DFT results

Ni8VNb (Pmmm, No. 47); r2SCAN meta-GGA; average volume per atom 11.4 Å^3/atom
α-Li3N; DFT-LDA; average volume per atom 10.8 Å^3/atom [experiment: volume = 11.36 Å³/atom (diffraction)]